LDA run on NaLaNi₄Si₂ (space group P6̄m2, No. 187), neutral Na self-interstitial (Naᵢ), 32-atom cell, chemical potentials of the pure elements (remark: doubtful: it includes the strain energy of another functional's geometry) finished: ΔEf = -0.16 eV
SCAN run on Rh, (111) film, about 9 Å thick, with Cu for the outermost Rh finished: electronic density of states near the Fermi level (within about 0.2 eV) = 1.159 states/eV per atom
LDA run on InBP₂ (space group P3m1, No. 156) (remark: doubtful: the average over energy may be far from the value at the Fermi level itself, and can even change the other way) finished: electronic density of states near the Fermi level (within about 0.4 eV) = 0.122 states/eV per atom
r2SCAN+D3(BJ) run on gamma-GaSe, nanosheet, 3-layer finished: CBM depth below vacuum = 3.70 eV; vs lab value: GaSe (phase not stated): electron affinity = 3.35 eV
LAK run on Ta₃WN₄ (space group P6̄m2, No. 187) finished: electronic density of states near the Fermi level (within about 0.4 eV) = 0.259 states/eV per atom
PBEsol run on MnP-type IrSi(001) slab (space group Pnma, No. 62), film thickness 9.4 Å finished: work function φ = 4.81 eV; vs lab value: IrSi (Pnma): work function = 5.08 eV (photoemission in UHV)
HSE06@PBE run on SnSi₂Ge₃(010) slab (space group Imm2, No. 44), H-terminated 12.1 Å slab finished: calculated minimum vertical band gap = 1.167 eV
r2SCAN run on ScAl₃C₃ (space group P6₃/mmc, No. 194), neutral Al monovacancy (V_Al) (3-fold site), calculated in a cell of 42 atoms (remark: doubtful: the moment doesn't fit the electron count, so bands are partly filled on this k-mesh) finished: net spin magnetization integrated over the cell = 2.244 μ_B, largest local spin magnetic moment μ_spin = 0.340 μ_B